We ran rev-vdW-DF2 on MoWS2Se2 (P-6m2) and found that its mean electron effective mass is 0.43 m_e.
When T2-Mo5B2Si is calculated with PBEsol, the volume is 12.4 Å³/atom. Experimentally, it has a volume of 12.47 Å³/atom (diffraction).
When Ge5SnN8 (I-4) is calculated with LDA, the volume is 11.6 Å³/atom.
We ran rSCAN on Ru2BiKO6 (Imm2) (-4.5% strain applied along the [001] axis) and found that its density of states within about 0.2 eV of the Fermi level is 0.268 states/eV per atom, its spin polarisation near the Fermi level is -98.31 % and its largest spin moment on one atom is 1.408 μB.
When GaAuPAs (Pmm2) is calculated with PBEsol, the bulk modulus is 82 GPa.
We ran PET-MAD-S 1.6 (machine-learned potential) on orthorhombic Cu3AsS4 (biaxial ε_∥ = -0.75%, (001) plane) and found that its energy relative to the unstrained cell is 1.065 meV/atom and its mean in-plane stress, positive in tension is -1.268 GPa.
When Co2Au2In3Al3 (Pm) (-1.2% biaxial strain in the (001) plane) is calculated with PBE (remark: doubtful), the density of states within about 0.2 eV of the Fermi level is 0.352 states/eV per atom.
When Pd2KAs2 (P4/mmm) is calculated with PET-OMat-S (machine-learned potential), the formation energy is -0.40 eV/atom.
When a sheet of SbVSe4 (-0.8% uniaxial strain in its plane, at right angles to a shortest lattice vector) is calculated with PBE, the density of states within about 0.2 eV of the Fermi level is 0.638 states/eV per atom and the largest spin moment on one atom is 0.887 μB.
We ran GW (G0W0 from PBEsol) on NbAlO4 (P-4m2) (at 5 GPa) and found that its calculated smallest direct gap is 3.651 eV.
When gray Se is calculated with RPBE+D3, the lowest optical phonon at the zone centre (negative if imaginary) is 98.44 cm⁻¹.
We ran rVV10 on ZnAl2P2I2 (R3m) (at 3 GPa) and found that its volume is 25.2 Å³/atom.
We ran SevenNet-0 (machine-learned potential) on TiTe (Fm-3m) (remark: not the ground state) and found that its formation energy is -0.51 eV/atom.
We ran revPBE on TiZrN2 (P4/mmm) and found that its density of states within about 0.2 eV of the Fermi level is 0.427 states/eV per atom and its mean Fermi velocity is 7.182 10⁵ m/s.
When a two-dimensional crystal of CrOBr is calculated with HSEsol, the net magnetic moment is 1.00 μB/atom.
When NbZrSiGe (Pmm2) (at 6 GPa) is calculated with LDA, the longest distance from Ge to its first shell of neighbours is 3.221 Å and the change in volume is -3.879 %.
We ran LAK on Cs3BrI2 (P4/mmm) (biaxial ε_∥ = +1.5%, (001) plane) and found that its hole mass (harmonic mean over directions) is 1.162 m_e.
We ran PBE+D3(BJ) on α-PtO2 (P-3m1) (+1.2% biaxial strain in the (0001) plane) and found that its volume is 12.0 Å³/atom.
When η-Fe5Si3 is calculated with PBE, the net magnetic moment is 0.98 μB/atom. In the lab, it shows a saturation moment per atom of 0.606 μB (D8_8 (Mn5Si3 type), 0 K).
We ran PBE on AlCu (Pm-3m) (at 2 GPa) and found that its density of states within about 0.2 eV of the Fermi level is 0.337 states/eV per atom.
We ran SCAN on zinc-blende HfC and found that its volume is 15.6 Å³/atom.
We ran PBE on Nb2TaN3 (P-62m) and found that its formation energy is -1.12 eV/atom.
We ran PBE on cubic Ti3Sb (-2% strain applied along the [110] axis) and found that its density is 6.213 g/cm³, its mean distance to the nearest neighbour is 2.682 Å, its shortest distance from Ti to its first shell of neighbours is 2.605 Å, its longest distance from Ti to its first shell of neighbours is 3.263 Å and its mean transverse strain is 0.863 %.
We ran PBE on VHfN2 (P4/mmm) (remark: doubtful: it includes the strain energy of another functional's geometry) and found that its formation energy is -1.22 eV/atom.